Computed values

## silicon diiodide in P$\bar{3}$m1, no. 164
rev-vdW-DF2 results
volume: 34.0 Å³ per atom

## CsBeF$_3$ in Cmc2$_1$, no. 36
r2SCAN0 results
calculated least direct gap: 10.22 eV
density: 3.64 g/cm³
energy above competing phases: -2 meV/atom

## scandium niobate in Cm, no. 8
r2SCAN+U results
volume: 13.8 Å³ per atom

## Th$_2$OsSi$_3$ in P6/mmm, no. 191
r2SCAN meta-GGA results
bulk modulus: 137 GPa

## potassium aurate in Cmcm, no. 63
DFT (PBE) results
volume: 21.5 Å³ per atom
measured: KAuO2 (Pmmm): volume 15.75 Å³/atom (diffraction)

## sodium perchlorate in I4$_1$/a, no. 88
PBE0 results
volume: 13.3 Å³ per atom
measured: NaClO4 (Cmcm): volume 13.58 Å³/atom (diffraction)

## LiBO2 in Pmc21
DFT (PBE) results
energy of formation: -2.31 eV per atom
measured: LiBO2 (P21/c): formation enthalpy -1032.2 kJ/mol (298.15 K)

## CsAgCl$_2$ in P4/mbm, no. 127
r2SCAN meta-GGA results
density: 3.82 g/cm³
energy above competing phases: 28 meV/atom
cohesive energy: 2.98 eV/atom